monoclinic Ru₄Ir₃RhCo₂ in No. 5 | DFT (PBEsol) | V/N: 13.0 Å^3/atom
trigonal LaPtSbO₆ in No. 149 | SevenNet-l3i5 (machine-learned potential) | V/N: 14.3 Å^3/atom
Ta3Ni4 in I4/mmm | DFT (PBEsol) | V/N: 13.5 Å^3/atom
monoclinic InGaAl₂P₂SbAs in No. 8, biaxial ε∥ = -1%, (010) plane | DFT (PBEsol) | V/N: 23.8 Å^3/atom
NbRu5Ge4 in P4/mmm | hybrid DFT (HSE06) | V/N: 13.8 Å^3/atom
Pd2CuSb in Immm | DFT (PBEsol) | V/N: 15.4 Å^3/atom
orthorhombic CoPt₂Cu₃ in No. 47, biaxial ε∥ = +1%, (001) plane | DFT-LDA | V/N: 12.3 Å^3/atom
rhombohedral copper indium diselenide (CuInSe₂) in No. 166 | SevenNet-l3i5 (machine-learned potential) | V/N: 20.7 Å^3/atom [measured: CuInSe2 (I-42d): volume 24.24 Å³/atom (diffraction)]
rhombohedral Ba₂OsBiO₆ in No. 148 | MACE-MPA-0 (machine-learned potential) | V/N: 15.9 Å^3/atom
monoclinic K₂HfCu₂S₄ in No. 12 | DFT (r2SCAN) | V/N: 20.5 Å^3/atom
hexagonal ZnWN₂ in No. 186 | mBEEF | V/N: 10.5 Å^3/atom
trigonal Ni₂PtAl₃ in No. 156, biaxial ε∥ = -0.5%, (101̄0) plane | PET-MAD-S 1.6 (machine-learned potential) | V/N: 13.4 Å^3/atom
monoclinic LiBi₃O₈ in No. 12 | mBEEF | V/N: 14.8 Å^3/atom
Zn5STe4 in I-4 | DFT-LDA | V/N: 24.8 Å^3/atom
cubic tin dioxide (SnO₂) in No. 227 | hybrid DFT (HSE06) | V/N: 14.8 Å^3/atom [measured: SnO2 (P42/mnm): volume 11.92 Å³/atom (diffraction)]
Zr4N3 in C2/m | hybrid DFT (HSE06) | V/N: 13.7 Å^3/atom
orthorhombic silver tricyanomethanide (AgC₄N₃) in No. 46, pressure: 2 GPa | rev-vdW-DF2 | V/N: 14.0 Å^3/atom
orthorhombic ZrMoSi in No. 62, biaxial ε∥ = -1%, (100) plane | DFT (PBEsol) | V/N: 16.3 Å^3/atom
tetragonal TiCu₂Al in No. 123 | DFT (PBEsol) | V/N: 13.4 Å^3/atom [measured: TiCu2Al (Fm-3m): volume 13.66 Å³/atom (diffraction)]
hexagonal KBaMo₆Te₆ in No. 174 | optPBE-vdW | V/N: 27.0 Å^3/atom
tetragonal Ba₂PbGe₂O₇ in No. 139, pressure: 10 GPa | DFT (r2SCAN) | V/N: 12.5 Å^3/atom
trigonal Mg₅ZnS₄Te₂ in No. 156 | hybrid DFT (HSE06) | V/N: 25.4 Å^3/atom
Sr4As2ClBr in P2/m, P2/m order with 46% unlike pairs | DFT (r2SCAN) | V/N: 32.3 Å^3/atom
trigonal NbTi₂S₂Se₄ in No. 156 | r2SCAN+D3(BJ) | V/N: 21.6 Å^3/atom